{"formula": "Sb4Ga3BN8", "sg": "Pm", "xc": "HSE06@PBE", "calculated Eg^dir [eV]": 1.407}
{"formula": "KLaZrTiO6", "sg": "No. 10", "xc": "MACE-MPA-0 (machine-learned potential)", "bulk modulus B0 [GPa]": 159}
{"formula": "Pb4SnSe5", "sg": "No. 166", "case": "+1% biaxial strain in the (0001) plane", "xc": "PBEsol", "out-of-plane strain normal to (0001) [%]": -1.077}
{"formula": "SnSi4C5", "sg": "No. 44", "xc": "r2SCAN", "a-axis lattice constant [Å]": 3.166, "b-axis lattice constant [Å]": 15.91, "lattice parameter c [Å]": 4.490, "crystallographic density Dx [g/cc]": 4.275, "mean nearest-neighbour (NN) spacing [Å]": 1.904}
{"formula": "rock-salt indium nitride", "sg": "No. 225", "case": "+2.25% shear strain between [110] and [001]", "xc": "SCAN", "calculated Eg^dir [eV]": 1.087, "measured": "unstrained InN (P63mc): band gap = 0.7 eV (photoluminescence)"}
{"formula": "Sr2MnCoO6", "sg": "No. 123", "xc": "MACE-MPA-0 (machine-learned potential)", "elastic modulus C44 [GPa]": 74.59}
{"formula": "ScRh6C2Se2", "sg": "No. 6", "case": "+2% biaxial strain in the (010) plane", "xc": "PET-MAD-S 1.6 (machine-learned potential)", "average volume per atom [Å^3/atom]": 14.7}
{"formula": "RbKHgO2", "sg": "No. 107", "case": "+2.4% uniaxial strain along [001]", "xc": "PBE", "strain-induced change in total energy [meV/atom]": 2.252, "uniaxial stress (tension positive) [GPa]": 1.199}